trigonal S4SeTeTi3 (No. 156), pressure: 8 GPa
functional: r²SCAN+D3(BJ)
V/N: 18.0 A^3/atom

SmAuGe (Cmc21)
functional: DFT-PBEsol
V/N: 21.9 A^3/atom

trigonal LiNaS2Zn (No. 156), in the unit cell of NaLiZnSe2
functional: TPSSh
calculated band gap: 2.43 eV
measured: unstrained LiNaS2Zn (alloy, P-3m1): band gap = 3.41 eV (UV-Vis transmission)

monoclinic Ga4PS4Sb3 (No. 8)
functional: DFT-HSE06
calculated min. direct gap: 0.870 eV

orthorhombic AlCo2Cu2Ir (No. 44)
functional: DFT (LDA)
net magnetization: 0.41 μ_B/atom

Ge7Si (P-4m2), +2% uniaxial strain along [100]
functional: DFT-r2SCAN
energy difference ΔE with respect to the unstrained lattice: 3.606 meV per atom
uniaxial stress (tension positive): 2.957 GPa

trigonal Li14Mn2O9 (No. 147), (0001) biaxial strain, ε = +3%
functional: PBEsol+DMFT
maximum long-time d-shell magnetic moment in the paramagnetic phase: 4.770 μB
highest instantaneous on-site magnetic moment of the d electrons: 4.794 μB

hexagonal AuSnZr (No. 186)
functional: DFT-PBEsol
V/N: 20.3 A^3/atom

tetragonal MgPb3Se4 (No. 139)
functional: MACE-MPA-0 (machine-learned potential)
polycrystalline shear modulus in the Voigt-Reuss-Hill approximation: 21.70 GPa
modulus of elasticity (Hill average): 56.32 GPa
elastic modulus C11: 95.40 GPa
elastic modulus C12: 19.69 GPa
elastic modulus C13: 21.05 GPa
elastic modulus C33: 103.8 GPa

magnesium metasilicate ilmenite, -4.5% [1-100] uniaxial strain
functional: DFT-r2SCAN
calculated band gap: 7.22 eV
measured: unstrained MgSiO3 (enstatite, Pbca): band gap = 8.8 eV (300 K, normal-incidence specular reflectance)

Pt3Ir2Co5 (P3m1), +0.75% biaxial strain in the (0001) plane
functional: DFT-PBEsol
V/N: 13.0 A^3/atom

tetragonal AlCu3Ni (No. 107)
functional: SCAN+rVV10
remark: doubtful: it includes the strain energy of another functional's geometry
heat of formation: -0.13 eV/atom